| Formula | Space group | System | Method | Remark | Result | lab value |
|---|---|---|---|---|---|---|
| tetragonal In3P2As | #119 | - | GFN1-xTB (tight binding) | - | V/N 27 Å³ per atom | - |
| monoclinic magnesium cadmium zinc telluride MgCdZn2Te4 | #8 | +1.5% isotropic strain within the (001) plane | DFT (PBE) | - | electron effective mass 0.09 mₑ | - |
| orthorhombic TiSiO4 (titanium orthosilicate) | #65 | +1.5% isotropic strain within the (001) plane | rigid-ion Morse (force field) | - | V/N 10 Å³ per atom | - |
| orthorhombic hafnium zirconium nitride Hf3Zr4N7 | #71 | - | vdW-DF2 | doubtful: it includes the strain energy of another functional's geometry | formation energy -1.9 eV atom⁻¹ | - |
| orthorhombic intermetallic Sm2Co2Pd | #26 | - | DFT (PBE) | - | V/N 19 Å³ per atom | - |
| orthorhombic zinc tin oxide ZnSn2O5 | #63 | - | DFT (PBEsol) | doubtful | orientationally averaged effective hole mass (harmonic average) 1.190 mₑ | - |
| rhombohedral gallium aluminum oxide GaAlO3 | #161 | +2.4% isotropic strain within the (0001) plane | DFT (PBEsol) | - | computed band gap 3.4 eV | GaAlO3 (alloy, R-3c): band gap 6.45 eV (film, XPS energy-loss onset) |
| Hf3ZrO8 | Amm2 | - | DFT (PBE) | - | total-energy difference E − E(ordered I-42m) -0.090 meV atom⁻¹ | - |
| MnFe2CoNi8 | Pmm2 | - | RPBE | - | net magnetic moment μ 1.3 μ_B/atom | - |
| hexagonal intermetallic TiCu | #194 | - | SevenNet-l3i5 (machine-learned potential) | without LO-TO splitting | ω_max(Γ) 172 cm^-1 | - |
| cubic RbCdF3 (rubidium cadmium trifluoride) | #221 | using the RbZnF3 cell parameters | GW (G0W0@PBE) | - | computed band gap 6.5 eV | - |
| tetragonal Ca2ZnO2Cl2 | #139 | - | DFT (PBE) | - | V/N 17 Å³ per atom | - |
| rock-salt zinc(II) oxide | - | - | DFT (PBEsol) | - | VRH shear modulus G 69.21 GPa; Young's modulus E in the Hill approximation 184.8 GPa; elastic stiffness coefficient c11 257.4 GPa; elastic stiffness coefficient c12 151.9 GPa; elastic stiffness coefficient c44 83.03 GPa | ZnO (P63mc): shear modulus 45.5 GPa (single crystal, 298 K), Young's modulus 123.5 GPa (polycrystal, 298 K) |
| monoclinic aluminum tantalum niobium oxide Al2TaNbO8 | #8 | - | MACE-MPA-0+D3(BJ) (machine-learned potential) | - | minimum optical phonon frequency ω_min at the Γ point (imaginary modes negative) 101.9 cm^-1 | - |
| Si3C | P-4m2 | - | GFN1-xTB (tight binding) | - | VRH shear modulus G 67.47 GPa; Young's modulus E in the Hill approximation 172.3 GPa; elastic stiffness coefficient c11 222.1 GPa; elastic stiffness coefficient c12 73.06 GPa; elastic stiffness coefficient c13 94.65 GPa; elastic stiffness coefficient c33 192.4 GPa | - |
| Cd4HgTe5 | I-4 | -1% biaxial strain in the (001) plane | PBE+D3(BJ) | - | computed band gap 0.4 eV | unstrained Cd4HgTe5 (alloy, F-43m): band gap 1.05 eV (300 K, optical transmission) |
| trigonal Ga4Te3Se | #156 | - | PET-OMat-S+D3(BJ) (machine-learned potential) | - | elastic stiffness coefficient c44 9.18 GPa; Poisson's ratio νH in the Hill approximation 0.238 | - |
| orthorhombic tin germanide Sn5Ge11 | #25 | +1.5% isotropic strain within the (010) plane | r2SCAN meta-GGA | - | average DOS within approximately ±0.4 eV of the Fermi level 0.051 states/eV per atom | - |
| vanadium dioxide(B) | - | - | DFT-LDA | - | average DOS within approximately ±0.4 eV of the Fermi level 0.479 states/eV per atom; degree of spin polarisation around EF 63.83 %; highest spin moment of any atom 1.006 μ_B | - |
| Pb2NbTaO6 | P4/mmm | - | SevenNet-0 (machine-learned potential) | - | elastic stiffness coefficient c44 32.13 GPa | - |
| tetragonal InPS4 | #82 | +2% strain applied along the [100] axis | MACE-MPA-0 (machine-learned potential) | - | V/N 26 Å³ per atom | unstrained InPS4 (I-4): volume 23.87 Å³/atom (diffraction) |
| tetragonal Al4PSbAs2 | #82 | under biaxial strain of +2.4% in the (110) plane, other dimensions fixed | r2SCAN meta-GGA | - | orientationally averaged effective hole mass (harmonic average) 0.260 mₑ; ΔE vs. the undeformed cell 14.55 meV atom⁻¹; average of the two in-plane principal stresses (tension taken as positive) 3.895 GPa | - |
| tetragonal intermetallic TiCuAl2 | #123 | - | EAM (force field) | doubtful: it relaxed to a cell whose proportions differ from the given one's by over 8% | VRH shear modulus G 35.59 GPa; Young's modulus E in the Hill approximation 92.72 GPa; elastic stiffness coefficient c11 110.8 GPa; elastic stiffness coefficient c12 75.01 GPa; elastic stiffness coefficient c13 59.97 GPa; elastic stiffness coefficient c33 98.65 GPa | - |
| orthorhombic BaSrTi2O6 (BST50) | #44 | - | PBE0 | - | computed band gap 4.3 eV | Ba0.5Sr0.5TiO3 (alloy, Pm-3m): optical gap 3.05 eV (film, spin-coated at 5500 rpm on Si(100), annealed 850 C, reflectance Tauc plot) |